Compound & Space group & System & Functional & Remark & Result & experiment \\
\hline
BeZnGe₂As₄ (1 1 6) & P-42c & - & DFT-r2SCAN & - & surface formation energy 0.84 J/m^2 & - \\
CsIn2Al2Sb3Te2 & P-4m2 & - & r2SCAN+rVV10 & - & total magnetic moment per atom 0.00 Bohr magnetons per atom & - \\
BaAu₄In₄ (1 0 3) & P4₂/nmc & - & DFT-r2SCAN & - & surface formation energy 0.69 J/m^2 & - \\
nickel ditelluride (NiTe₂) & Pnnm & - & DFT-r2SCAN & - & V/N 22.8 Å^3/atom & NiTe2 (P-3m1): volume = 22.94 Å³/atom (diffraction) \\
SrZn₁₂ & Fm-3c & compare: mixture & PBEsol against the same mixture relaxed again & - & PBEsol decomposition energy ΔE_decomp (compound minus competing-phase mixture) 5 meV atom⁻¹ & - \\
TlCuF3 & I4/mcm & - & DFT-r2SCAN & - & largest atom-resolved magnetic moment 0.72 μB; net magnetization 0.00 T; energetic preference for ferromagnetism over the lowest-lying alternative ordering -60 meV per magnetic atom & - \\
Cs₇Ca₂H₁₁ (0 1 1) & C2/m & - & r2SCAN+rVV10 & - & surface formation energy 0.28 J/m^2 & - \\
SmTc₂Ge₂ (0 0 1) & I4/mmm & - & DFT-r2SCAN & - & work function φ 2.58 eV & - \\
magnesium orthostannate (Mg₂SnO₄) & P4₁22 & - & DFT-r2SCAN & - & shear modulus G 75 GPa; Young's modulus (Y) 193 GPa & - \\
Sr2LaCu2ZnSi3 & Cmcm & (312) surface & DFT (LDA) & - & surface formation energy 1.05 J/m^2 & - \\
Co₈Ni₁₃B₆Sb₂ (1 1 1) & Fm-3m & - & DFT-r2SCAN & on the Ni side of (111), next to Ni & E_ads(dissociated H₂O, adjacent fragments, r2SCAN) -0.65 eV & - \\
BaThAlAs₃ & Pnma & - & r2SCANh & - & V/N 29.1 Å^3/atom & - \\
LiAgGa₂O₄ & P6₃/mmc & - & DFT-r2SCAN & - & bulk modulus B 148 GPa & - \\
Sc₆Ni₁₅Si₇ & R-3m & - & DFT-r2SCAN & - & density ρ 6.07 g/cm3; energy above the convex hull of competing phases 111 meV atom⁻¹; cohesive energy of the solid 5.19 eV per atom; Fermi-level density of states 0.57 per eV per atom & - \\
Ba4BiSe3 & Pm-3m & (100) surface & r2SCAN+rVV10 & - & surface formation energy 0.38 J/m^2 & - \\
MgIr₂S₄ & Fd-3m & - & DFT-r2SCAN & - & shear modulus G 45 GPa; Young's modulus (Y) 120 GPa & - \\
Cs₁₂Ag₆BiTa₅Te₂₄ & F222 & - & r2SCAN+rVV10 & - & total magnetic moment per atom 0.00 Bohr magnetons per atom & - \\
Cs2Au2SnS4 & Fddd & - & r2SCAN+rVV10 & - & shear modulus G 9 GPa; Young's modulus (Y) 23 GPa & - \\
InAlSe₃ & P6₁ & - & r2SCAN+rVV10, with faces that a learned potential relaxed and DFT didn't & - & energy of formation of a 5 nm nanocrystal based on surface slabs optimised with an ML potential instead of DFT -0.728 eV per atom & - \\
Pm2Ti2O7 & Fd-3m & - & DFT-r2SCAN & - & V/N 12.3 Å^3/atom & - \\
Mg9Co3Ga4O9 & P4/mmm & - & DFT-r2SCAN & - & density ρ 5.29 g/cm3; energy above the convex hull of competing phases 73 meV atom⁻¹; cohesive energy of the solid 4.78 eV per atom; Fermi-level density of states 0.06 per eV per atom & - \\
Tl₄SiCS₆ (1 -1 0) & P-1 & - & r2SCAN+rVV10 & - & surface formation energy 0.26 J/m^2 & - \\
cadmium metaarsenate (CdAs₂O₆) & P-31m & - & G0W0 from r2SCAN, before the exciton & - & calculated G0W0 band gap without excitonic effects 4.92 eV & - \\
BiSbClF₇ & P-1 & - & r2SCAN+rVV10 & - & self-trapping energy EST for electrons 1.39 eV; self-trapped electron level depth 3.18 eV; EST (electron localised on a metal or metalloid) 1.39 eV & - \\
ordered GeSe₀.₇₅S₀.₂₅ & Pmn2₁ & - & DFT-HSE06 & - & calculated direct gap Eg^dir 1.19 eV; calculated band gap including spin-orbit coupling 1.13 eV & GeSe0.75S0.25 (alloy, Pnma): band gap = 1.27 eV (nanostructure, diffuse reflectance) \\
Li₂HgAl₂S₅ & C2 & - & DFT-r2SCAN & - & density ρ 3.40 g/cm3; energy above the convex hull of competing phases 28 meV atom⁻¹; cohesive energy of the solid 3.76 eV per atom & - \\
VSbO5 & P212121 & - & r2SCAN+U & - & ΔHf -1.94 eV per atom & - \\
ordered Na₀.₅Li₀.₅VMoO₆ & C2/m & - & r2SCAN+rVV10 & - & bulk modulus B 54 GPa & - \\
Cu₅InSi₂Se₈ & P1 & - & r2SCANh & - & total magnetic moment per atom 0.00 Bohr magnetons per atom & - \\
Ba₉Sc₂Hf₆O₂₃F₂ & I-4m2 & - & DFT-r2SCAN & - & bulk modulus B 148 GPa & - \\
La₂PN & R-3m & - & DFT-HSE06 & - & total magnetic moment per atom 0.00 Bohr magnetons per atom & - \\
GaRhSe₃ & Pnma & - & DFT-r2SCAN & - & ΔHf -0.62 eV per atom & - \\